Calculated properties

As measured, BN (P63/mmc) at ambient pressure has a volume of 9.04 Å³/atom (diffraction). Calculations on hexagonal boron nitride (at 2 GPa) with r2SCAN+rVV10 yield a cell volume per atom of 8.5 Å3/atom.
Calculations on TlSr2AsCl2 (#187) with DFT (r2SCAN) yield a cell volume per atom of 32.2 Å3/atom.
With GFN1-xTB (tight binding), we obtain for B5N4P (R3m) (-1.5% biaxial strain in the (0001) plane) a cell volume per atom of 6.8 Å3/atom.
With WC, we obtain for Cd2NF (R-3m) a cell volume per atom of 14.3 Å3/atom.
Calculations on GaScN2 (#156) with DFT (PBE) yield a cell volume per atom of 13.2 Å3/atom.
Experiment gives PbFCl (P4/nmm) at ambient pressure a volume of 20.31 Å³/atom (diffraction). Calculations on matlockite (PbFCl) (#129) (at 2 GPa) with PET-OMat-S (machine-learned potential) yield a cell volume per atom of 20.3 Å3/atom.
Calculations on Ga3AlN2P2 (Cmm2) (+1.2% biaxial strain in the (001) plane) with PBEsol+D3(BJ) yield a cell volume per atom of 15.3 Å3/atom.
With rigid-ion Morse (force field), we obtain for TiSiO4 (titanium orthosilicate) (#5) (+0.5% equibiaxial strain in (001)) a cell volume per atom of 20.1 Å3/atom.
Calculations on NiRu (#123) with DFT (r2SCAN) yield a cell volume per atom of 12.0 Å3/atom.
Calculations on Zr2TaNbN4 (P-6m2) (-0.75% biaxial strain in the (11-20) plane) with PET-OMat-S (machine-learned potential) yield a cell volume per atom of 11.3 Å3/atom.
With DFT (PBEsol), we obtain for Ga6N5P (#8) (under uniaxial strain of +1.5% in the [010] direction) a cell volume per atom of 12.7 Å3/atom.
With GFN1-xTB (tight binding), we obtain for In2GaAlN4 (#156) (+0.8% equibiaxial strain in (0001)) a cell volume per atom of 15.1 Å3/atom.
Calculations on Hf3NbO8 (#115) (-0.8% equibiaxial strain in (110)) with DFT (PBE) yield a cell volume per atom of 11.0 Å3/atom.
Calculations on BiSb3Se6 (#160) with PBE+D3(BJ) yield a cell volume per atom of 26.7 Å3/atom.
Calculations on AlB3As4 (#44) (at 1.5 GPa) with DFT-LDA yield a cell volume per atom of 15.1 Å3/atom.
Calculations on TaO4 (#124) with MACE-MPA-0 (machine-learned potential) yield a cell volume per atom of 11.3 Å3/atom.